First-principles data

Crystal & Symmetry & Case & Functional & Remark & Result & lab value \\
\hline
bismuth copper oxide Bi$_2$CuO$_4$ & P4/ncc & temperature: 300 & Boltzmann equation in PET-OMat, on a structure that the potential relaxed and DFT didn't & - & off-diagonal fraction κ$_{OD}$/κ$_L$ at 300 K (phonon Boltzmann transport, MLFF) 9.72 %; relative contribution of four-phonon processes to the scattering of heat-carrying modes at 300 K, from the Boltzmann transport equation with a machine-learned potential 6.9 %; Λ at κ$_{cum}$/κ$_L$ = 0.5 (MLP-based phonon BTE, 300 K) 47.6 nm; MLIP lattice thermal conductivity in the a direction at 300 K from the phonon BTE 3.25 W m-1 K-1; lattice thermal conductivity κ$_b$ at 300 K from BTE calculations with an ML potential 3.25 W m-1 K-1; κ$_{ph}$ ∥ c (300 K, BTE, ML potential) 3.64 W m-1 K-1 & - \\
K2NiF5 & P212121 & - & r2SCAN+U & - & shear modulus μ 23 GPa; Young's modulus E 57 GPa & - \\
ScZn3 & Pm-3m & - & r2SCAN, from the Fermi surface & - & mean free-carrier plasma frequency ω$_{pl}$ 6.73 eV & - \\
BaAgCuSiTe$_4$ & Cc & - & DFT-HSE06 & - & calculated smallest valence-to-conduction band separation at the same k-point 1.78 eV & - \\
Mg-Ta-Au compound Mg$_3$Ta$_5$Au$_4$ & P4/mmm & - & DFT-PBEsol & - & K$_0$ 131 GPa & - \\
magnesium zirconium nitride MgZr$_2$N$_3$ & I4$_1$/amd & - & DFT-r2SCAN & - & ΔR between polarizations at 555 nm 8 points & - \\
Cu$_2$ZnSiSe$_3$S & Cm & - & DFT-HSE06 & - & formation energy per atom -0.58 eV/atom & - \\
zinc tin oxide ZnSnO$_2$ & C2/m & - & strained cells' levels (r2SCAN, without spin-orbit coupling) & - & hole deformation potential Ξ$_h$ 3.2 eV & - \\
indium titanium oxide In$_2$TiO$_5$ & Pnma & - & r2SCANh & without LO-TO splitting & highest optical phonon frequency at Γ 829 cm⁻¹ & - \\
scandium nitride Sc$_4$N$_3$ & R$\bar{3}$m & - & DFT-r2SCAN & - & mean atomic volume 13.4 Å^3/atom & - \\
Mg-Ni-Rh-Al compound MgNiRhAl$_5$ & P31m & - & DFT-r2SCAN & - & shear modulus μ 62 GPa; Young's modulus E 159 GPa & - \\
Tl$_2$SiF$_6$ & Fm$\bar{3}$m & - & r2SCAN+rVV10 & - & mean atomic volume 16.1 Å^3/atom & - \\
zirconium beryllium boride Zr$_2$BeB$_3$ & P$\bar{6}$m2 & - & DFT-r2SCAN & - & shear modulus μ 191 GPa; Young's modulus E 439 GPa & - \\
BeAl4S7 & C2 & - & DD-RSH-CAM & - & calculated bandgap 4.46 eV & - \\
(112)-oriented Sc$_2$Pt$_2$GeTe surface & I$\bar{4}$2d & - & DFT-r2SCAN & may be polar & γ$_{surf}$ 1.28 J m⁻² & - \\
lead vanadium oxide PbVO$_3$ & P2$_1$/m & - & HSE06, on the structure from r2SCAN+U, of the electrons alone, at long wavelengths & - & real part of the refractive index 2.206; birefringence δ 0.118 & - \\
Mg3CrV2F12 & P-1 & - & DFT-r2SCAN & - & mean atomic volume 11.7 Å^3/atom & - \\
AlOF & Cmcm & - & DFT-r2SCAN & - & mean atomic volume 10.4 Å^3/atom & - \\
bismuth molybdenum telluride BiMo$_3$Te$_3$ & Imma & - & r2SCAN, intrinsic part, bands filled at 300 K & - & spin Hall conductivity (r2SCAN) 35 ħ/e S/cm; collinear spin Hall conductivity from r2SCAN with spins parallel to the spin current 48 ħ/e S/cm & - \\
Sc-Zr-Os compound ScZr$_4$Os$_5$ & P4/m & - & the Boltzmann equation for a metal (r2SCAN, scaled by Ziman's formula, with PBEsol's spin-orbit correction) & - & electrical resistivity due to phonon scattering at 77 K in the Ziman approximation, using r2SCAN with any correction for spin-orbit interaction 0.53 μΩ·cm & - \\
Ag2Mg5Cd3I18 & P321 & - & r2SCAN+rVV10 & - & K$_0$ 19 GPa & - \\
PdAsSe & Pbcn & - & r2SCAN+rVV10 & - & formation energy per atom -0.34 eV/atom & - \\
Mg$_2$Si$_5$O$_{12}$ & P2/c & - & r2SCAN, of the electrons alone, at long wavelengths & - & birefringence δ 0.013; real part of the refractive index 1.605 & - \\
orpiment (As2S3) & P21/c & - & r2SCAN+rVV10 & - & mean atomic volume 23.6 Å^3/atom & volume 23.14 Å³/atom (diffraction) \\